First-principles data

| crystal | symmetry | case | method | remark | result | expt. |
|---|---|---|---|---|---|---|
| Mo₅Si₃ | I4/mcm | (100) face, outer planes as cut: Si2/Mo2/Mo2/Si2 at depths of 0.0/0.6/1.0/1.6 Å, axes: 9.7 × 9.7 × 4.9 Å | RPBE//rev-vdW-DF2 | not checked against measurements | WF 4.4 eV | - |
| CoSi2 | - | (112) surface, fluorite structure, unreconstructed, terrace ending in a whole Si-Co-Si layer, vicinal to (111), second lowest-energy edge termination in PBEsol at midway chemical potentials, whose least coordinated atom is Si with 5 neighbours, stoichiometric | r²SCAN+rVV10 on rescaled PBEsol geometries | not checked against measurements | WF 5.0 eV | - |
| two layers of pseudomorphic W on Mo(110) | - | - | RPBE | the added element's arrangement is assumed | WF 4.7 eV | - |
| MoSi₂ | - | (1 1 -1) face, C11b structure, unreconstructed, vicinal to (110), lowest-energy edge termination in PBEsol at midway chemical potentials, whose least coordinated atom is Si with 5 neighbours, with 1 more Si atom per period than the crystal and its terraces would have | LDA on rescaled PBEsol geometries | not checked against measurements | WF 4.5 eV | - |
| pseudomorphic tungsten monolayer on tantalum (110) | - | - | RPBE | the added element's arrangement is assumed | WF 4.5 eV | - |
| W(110) under 1.5% of biaxial compression | - | - | PBEsol | - | WF 5.0 eV | - |
| Rh(111) with Sn in a quarter of its top layer | - | - | r²SCAN+rVV10 | the slab's magnetism may be an artefact; the added element's arrangement is assumed | WF 4.9 eV | - |
| PtSi | Pnma | (001) face, outer planes as cut: Si/Si/Pt/Pt at depths of 0.0/1.0/1.7/2.3 Å, axes: 5.7 × 3.6 × 6.0 Å | r²SCAN+rVV10//rev-vdW-DF2 | not checked against measurements | WF 5.0 eV | PtSi (Pnma): work function 5.4 eV (approximate mid-value of reported values) |
| Pt₂Si | I4/mmm | (301) face, outer planes as cut: Pt/Si/Pt/Pt at depths of 0.0/0.3/0.6/1.3 Å, axes: 4.0 × 4.0 × 6.0 Å | optB88-vdW//rev-vdW-DF2 | not checked against measurements | WF 5.3 eV | Pt2Si (I4/mmm): work function 5.17 eV (photoemission in ultrahigh vacuum) |
| WSi₂ | - | (2 2 -1) face, C11b structure, unreconstructed, vicinal to (110), second lowest-energy edge termination in PBEsol at midway chemical potentials, whose least coordinated atom is Si with 5 neighbours, stoichiometric | LDA on rescaled PBEsol geometries | not checked against measurements | WF 4.7 eV | - |
| NiSi | Pnma | (011) face, outer planes as cut: Si2/Si2/Ni2/Ni2 at depths of 0.0/1.0/1.7/2.1 Å, axes: 5.2 × 3.4 × 5.6 Å | rev-vdW-DF2 | not checked against measurements; the surface reconstructs far from this termination | WF 4.6 eV | NiSi (Pnma): work function 4.84 eV |
| pseudomorphic iridium monolayer on ruthenium (0001) | - | - | PBEsol | the added element's arrangement is assumed | WF 5.5 eV | - |
| AlNi | Pm-3m | (2 -1 1) face, unreconstructed, vicinal to Al-ended (100), third lowest-energy edge termination in PBEsol at midway chemical potentials, whose least coordinated atom is Al with 4 neighbours, with 1 more Al atom per period than the crystal and its terraces would have | PBEsol | not checked against measurements | WF 4.4 eV | - |
| RhSi | Pnma | (110) surface, outer planes as cut: Si/Rh2/Si/Si at depths of 0.0/0.5/1.0/1.4 Å, axes: 5.6 × 3.1 × 6.4 Å | rev-vdW-DF2 | not checked against measurements | WF 4.8 eV | - |
| TiSi2 | Fddd | (111) surface, outer planes as cut: Si/Si/Ti/Ti at depths of 0.0/0.9/1.3/2.2 Å, axes: 4.8 × 8.3 × 8.5 Å | optB88-vdW//rev-vdW-DF2 | not checked against measurements | WF 4.7 eV | TiSi2 (Fddd): work function 4 eV (approximate mid-value of reported values) |
| Rh2Si | Pnma | (101) surface, outer planes as cut: Si/Rh/Rh/Rh at depths of 0.0/0.2/0.5/0.7 Å, number 2 by rising energy of 2 such terminations, which differ deeper down, axes: 5.5 × 3.9 × 7.4 Å | rev-vdW-DF2 | not checked against measurements | WF 5.1 eV | - |
| NbSi₂ | P6₄22 | (10-12) face, outer planes as cut: Si/NbSi/Nb/NbSi at depths of 0.0/0.4/0.8/1.3 Å | rev-vdW-DF2 | not checked against measurements | WF 4.4 eV | NbSi2 (P6222): work function 4.2 eV |
| RuAl | Pm-3m | (201) surface, unreconstructed, vicinal to Al-ended (100), lowest-energy edge termination in PBEsol at midway chemical potentials, whose least coordinated atom is Al with 6 neighbours, with 0.5 more Al atoms per period than the crystal and its terraces would have | r²SCAN+rVV10 on rescaled PBEsol geometries | not checked against measurements | WF 4.1 eV | - |
| Cu(111) with a top layer of composition Cu0.75Ag0.25 | - | - | r²SCAN+rVV10 | the added element's arrangement is assumed | WF 4.9 eV | - |
| Al | Fm-3m | cleavage through a sheet of Be on Al sites in the (111) plane, 3.63 Be per nm² or 1 per 4 primitive cells of the plane, neutral cell, cut between atomic planes 2.30 Å apart, with Be on the relaxed surface after cleaving | r2SCAN | - | WF (of the face with Be) 4.1 eV | - |
| VSi₂ | P6₂22 | (10-12) face, outer planes as cut: VSi/Si/Si2/Si at depths of 0.0/0.4/0.8/1.3 Å | rev-vdW-DF2 | not checked against measurements | WF 4.6 eV | VSi2 (P6222): work function 3.2 eV (298 K) |
| (100) surface of Ag | - | - | PBEsol | - | WF 4.4 eV | - |
| ZrSi₂ | Cmcm | (021) face, outer planes as cut: Zr/Zr/Si/Si at depths of 0.0/0.3/0.9/1.3 Å, axes: 3.7 × 14.8 × 3.7 Å | optB88-vdW//rev-vdW-DF2 | not checked against measurements | WF 3.3 eV | ZrSi2 (Cmcm): work function 4.1 eV |
| Au | Fm-3m | brittle cleavage along a (111) sheet of Sn solutes occupying Au lattice sites, Sn at the cleaved surface after relaxation, Sn areal density 3.39 nm⁻², i.e. 1 per 4 in-plane primitive cells, uncharged cell, interlayer spacing 2.38 Å at the cut | r2SCAN | - | WF (of the face with Sn) 4.8 eV | - |
| TiSi | Pnma | (111) face, outer planes as cut: Ti/Si/Si/Ti at depths of 0.0/0.6/1.0/1.6 Å, axes: 6.5 × 3.6 × 5.0 Å | optB88-vdW//rev-vdW-DF2 | not checked against measurements | WF 3.7 eV | - |
| ScSi | Cmcm | (021) surface, outer planes as cut: Si/Sc/Sc/Si at depths of 0.0/1.1/1.3/2.4 Å, axes: 4.0 × 9.9 × 3.7 Å | optB88-vdW//rev-vdW-DF2 | not checked against measurements | WF 4.6 eV | - |
| Al₂Cu | I4/mcm | (100) face, outer planes as cut: Al2/Al2/Cu2/Al2 at depths of 0.0/1.1/2.1/3.0 Å, axes: 6.0 × 6.0 × 4.9 Å | optB88-vdW//rev-vdW-DF2 | not checked against measurements | WF 4.5 eV | - |
| 2 ML of pseudomorphic Rh on Ir(111) | - | - | PBEsol | the added element's arrangement is assumed | WF 5.3 eV | - |
| VAl3 | I4/mmm | (110) surface, outer planes as cut: AlV/Al2/AlV/Al2 at depths of 0.0/1.3/2.7/4.0 Å, axes: 3.8 × 3.8 × 8.3 Å | r²SCAN+rVV10//rev-vdW-DF2 | not checked against measurements | WF 4.5 eV | - |
| Al₃Nb | I4/mmm | (101) face, outer planes as cut: Al/Nb/Al/Al at depths of 0.0/0.9/1.8/2.6 Å, axes: 3.8 × 3.8 × 8.6 Å | rev-vdW-DF2 | not checked against measurements | WF 4.5 eV | - |
| Ni₂Si | Pnma | (101) face, outer planes as cut: Si/Si/Ni/Ni at depths of 0.0/0.8/1.1/1.4 Å, axes: 5.0 × 3.7 × 7.0 Å | rev-vdW-DF2 | not checked against measurements | WF 4.8 eV | Ni2Si (Pnma): work function 4.94 eV |
| TaAl₃ | I4/mmm | (213) face, outer planes as cut: Ta/Al/Al/Al at depths of 0.0/0.4/0.7/1.1 Å, axes: 3.8 × 3.8 × 8.6 Å | optB88-vdW//rev-vdW-DF2 | not checked against measurements | WF 4.1 eV | TaAl3 (phase not stated): work function 3 eV (1500 K, approximate) |